Computed values

Within DFT-r2SCAN, Mg2Al3B10 [P6/mmm] is found to have a density of 2.99 g/cm³, an energy above the lowest-energy combination of other phases of 0 meV atom⁻¹, a cohesive energy Ec of 5.23 eV atom⁻¹ and a N(EF) of 0.09 per eV per atom.
Within DFT-r2SCAN, Sr2YAg5S6 [C2/m] is found to have a net magnetization of 0.00 μB per atom.
Nb5AlSn2(3 1 0) surface [I4/mcm] was studied in DFT-r2SCAN, where its γ_surf equals 2.13 J/m².
Within DFT-HSE06, SmTiO3Cl [C2/m] (remark: 4f moments left out) is found to have a net magnetization of 0.00 μB per atom.
Within DFT-r2SCAN, MgGa2SiN4 [I-42m] is found to have a calculated smallest valence-to-conduction band separation at the same k-point of 3.53 eV.
The (11-20) surface of SrTa4O11 [P6322] was studied in DFT-r2SCAN, where its γ_surf equals 1.17 J/m².
Within strained cells' levels (r2SCAN, without spin-orbit coupling), ordered MgSn0.5Si0.5P2 [I-4] is found to have a deformation potential E_def of the valence band of 1.9 eV.
The (110) surface of Tl2MgSnTe4 [I-42m] was studied in r2SCAN+rVV10, where its ionization potential equals 4.64 eV.
SrGaAsO [P63mc] (wavelength: 589) was studied in HSE06 with independent particles, at long wavelengths, where its static refractive index (HSE06, independent-particle approximation) equals 2.53 and its static-limit birefringence Δn(0) at the HSE06 independent-particle level equals 0.477.
Within r2SCAN+rVV10, SiSe [Pnma] is found to have a formation energy per atom of -0.33 eV atom⁻¹.
ordered Cd0.25Zn0.75S [P-43m] was studied in DFT-HSE06, where its calculated VBM–CBM gap equals 2.94 eV. As measured, Cd0.25Zn0.75S (alloy, P63mc) has a band gap of 3.2 eV (film, optical absorption).
Within r2SCAN+rVV10, Y4SnTe3 [Cmmm] is found to have a calculated VBM–CBM gap of 0.00 eV.
Ca2CdAs2(1 3 0) surface [Cmc21] was studied in DFT-r2SCAN, where its γ_surf equals 0.71 J/m².
Within DFT-r2SCAN, CoGa4(10-11) surface [R-3m] (treated as non-magnetic) is found to have a γ_surf of 0.64 J/m².
delafossite CuGaO2 [R-3m] was studied in strained cells' levels (r2SCAN, without spin-orbit coupling), where its deformation potential E_def of the valence band equals 2.3 eV.
Cu2Ga2Se3S [C2] was studied in phonons at Γ and the response to a field (r2SCAN), where its static dielectric constant used in AMSET equals 11.3 and its effective polar optical phonon energy equals 32 meV.
FePd5 [Cmmm] was studied in Meep, on r2SCAN, where its extinction ratio of the wire grid at 193 nm equals 8.2 dB and its wire-grid transmittance T at λ = 193 nm equals 22 %.
SrCaMnO4 [I4mm] was studied in DFT-HSE06 (remark: without scattering by spins), where its lattice contribution to the a-axis thermal conductivity at 300 K (HSE06 + BTE) equals 5.73 W m-1 K-1, its lattice thermal conductivity along the b axis at 300 K from the Boltzmann transport equation with HSE06 equals 5.73 W m-1 K-1, its lattice part of the thermal conductivity parallel to c at 300 K (Boltzmann transport theory, HSE06 hybrid DFT) equals 3.26 W m-1 K-1, its HSE06-BTE average κ_lat at 300 K with no isotope scattering equals 4.92 W m-1 K-1 and its lattice thermal conductivity along the most conductive direction at 300 K from the Boltzmann transport equation with HSE06 equals 5.73 W m-1 K-1.
Within DFT-r2SCAN, Sm2Mn2O7 [Fd-3m] is found to have an atomic volume of 11.5 A^3/atom.
Sc3VO6 [Ia-3] was studied in r2SCAN+U, with HSE06's ε∞, where its highest phonon frequency at Γ with the non-analytical term correction equals 732 cm^-1.
Within DFT-r2SCAN, Sr3Nd2Sn4 [P21/c] is found to have a compression modulus of 35 GPa.
Within DFT-r2SCAN, HfTi5C3 [C2/m] is found to have a formation energy per atom of -0.70 eV atom⁻¹.
Within G0W0@r2SCAN, B2 YAu is found to have an inelastic lifetime τ of 2 eV electrons in the G0W0 approximation of 3.89 fs, an electron IMFP at 2 eV (G0W0) of 1.9 nm, an electron IMFP at 5 eV (G0W0) of 0.5 nm, a hot-hole lifetime at 2 eV (G0W0) of 2.7 fs and a hole IMFP at 2 eV (G0W0) of 2.2 nm.
ScIn2Se4 [R-3m] was studied in G0W0@r2SCAN, where its inelastic lifetime τ of 2 eV electrons in the G0W0 approximation equals 1.5 fs, its electron IMFP at 2 eV (G0W0) equals 0.3 nm and its electron IMFP at 5 eV (G0W0) equals 0.6 nm.